{"compound": "cubic perovskite LaAlO₃", "method": "OFR2", "volume [Å³ per atom]": 11, "expt.": "volume = 11.11 Å³/atom (diffraction)"}
{"compound": "GaAl₃N₃P", "space_group": "Cm", "method": "DFT-HSE06", "volume [Å³ per atom]": 13}
{"compound": "Na₂ZnSiS₂Se₂", "space_group": "Fmm2", "method": "DFT (LDA)", "volume [Å³ per atom]": 23}
{"compound": "BaCa₂Br₆", "space_group": "P3̄1m", "method": "DFT-r2SCAN", "volume [Å³ per atom]": 37}
{"compound": "hcp Al", "system": "uniaxial strain ∥ [0001]: -0.8%", "method": "vdW-DF2", "volume [Å³ per atom]": 17, "expt.": "unstrained Al (Fm-3m): volume = 16.41 Å³/atom (diffraction)"}
{"compound": "Au₃Al", "space_group": "R3̄m", "method": "mBEEF", "volume [Å³ per atom]": 17}
{"compound": "HfPd", "space_group": "Cmcm", "method": "r²SCAN+rVV10", "volume [Å³ per atom]": 18}
{"compound": "Cu₅AgSi", "space_group": "P4/mmm", "method": "optB88-vdW", "volume [Å³ per atom]": 14}
{"compound": "MgBeZn₂Te₄", "space_group": "R3m", "system": "-0.8% equibiaxial strain in (101̄0)", "method": "r²SCAN+D4", "volume [Å³ per atom]": 28}
{"compound": "In₃GaAsSb₃", "space_group": "R3m", "method": "MACE-MPA-0 (machine-learned potential)", "volume [Å³ per atom]": 33}
{"compound": "WH", "space_group": "P63/mmc", "system": "-3% biaxial strain in the (0001) plane", "method": "DFT (LDA)", "volume [Å³ per atom]": 8}
{"compound": "VFeSb", "space_group": "F-43m", "system": "at 2.5 GPa", "method": "DFT-PBEsol", "volume [Å³ per atom]": 15}
{"compound": "Sr₂NiZnN", "space_group": "P4/mmm", "method": "DFT-r2SCAN", "volume [Å³ per atom]": 21}
{"compound": "MgScPtRh", "space_group": "F4̄3m", "method": "r²SCAN-L", "volume [Å³ per atom]": 16}
{"compound": "K2ThCu2S4", "space_group": "C2/m", "system": "at 1.5 GPa", "method": "r²SCAN+D3(BJ)", "volume [Å³ per atom]": 22}
{"compound": "Sr₄LaZn", "space_group": "P4/mmm", "method": "vdW-DF2", "volume [Å³ per atom]": 44}
{"compound": "MoPt₃", "space_group": "I4/mmm", "method": "DFT-HSE06", "volume [Å³ per atom]": 15}
{"compound": "TaNbAsP", "space_group": "Imm2", "method": "r²SCAN-L", "volume [Å³ per atom]": 17}
{"compound": "Si₄GeSn₃", "space_group": "Pmm2", "system": "+1.6% equibiaxial strain in (010)", "method": "r²SCAN+SOC", "volume [Å³ per atom]": 26}
{"compound": "monoclinic BaBiO₃", "space_group": "C2/m", "system": "+2% equibiaxial strain in (001)", "method": "DFT-PBEsol", "volume [Å³ per atom]": 17, "expt.": "unstrained BaBiO3 (C2/m): volume = 16.51 Å³/atom (diffraction)"}
{"compound": "Mg2SiO4", "space_group": "Fd-3m", "system": "-2.4% biaxial strain in the (001) plane", "method": "DFT-PBEsol", "volume [Å³ per atom]": 9, "expt.": "unstrained Mg2SiO4 (Fd-3m): volume = 9.36 Å³/atom (diffraction)"}
{"compound": "SrS₂", "space_group": "C2/c", "method": "DFT-r2SCAN", "volume [Å³ per atom]": 26}
{"compound": "Ba₂InPO₆", "space_group": "Fm3̄m", "method": "LAK", "volume [Å³ per atom]": 13}
{"compound": "Cu2ZnGeSeS3", "space_group": "Cm", "method": "DFT-PBEsol", "volume [Å³ per atom]": 19}
{"compound": "orthorhombic SiS₂", "system": "uniaxial strain ∥ [100]: -3%", "method": "PET-MAD-S 1.6+D3(BJ) (machine-learned potential)", "volume [Å³ per atom]": 24, "expt.": "unstrained SiS2 (Ibam): volume = 24.96 Å³/atom (diffraction)"}
{"compound": "NbCo₃Al₂", "space_group": "P4/mmm", "system": "under 10 GPa", "method": "SevenNet-0 (machine-learned potential)", "volume [Å³ per atom]": 12}
{"compound": "VRu₂Zn", "space_group": "P4/mmm", "method": "MACE-MPA-0 (machine-learned potential)", "volume [Å³ per atom]": 14}
{"compound": "LuScO2", "space_group": "R-3m", "method": "DFT-HSE06", "volume [Å³ per atom]": 16}
{"compound": "InBiO₄", "space_group": "P2/c", "method": "DFT-HSE06", "volume [Å³ per atom]": 13}
{"compound": "In₂Ga₃As₄Sb", "space_group": "R3m", "system": "-1% equibiaxial strain in (0001)", "method": "SG4", "volume [Å³ per atom]": 26}
{"compound": "Mg₂PbGeSb₄", "space_group": "I4̄", "method": "DFT-r2SCAN", "volume [Å³ per atom]": 34}
{"compound": "InAl₃As₂Sb₂", "space_group": "Cm", "method": "DFT (LDA)", "volume [Å³ per atom]": 26}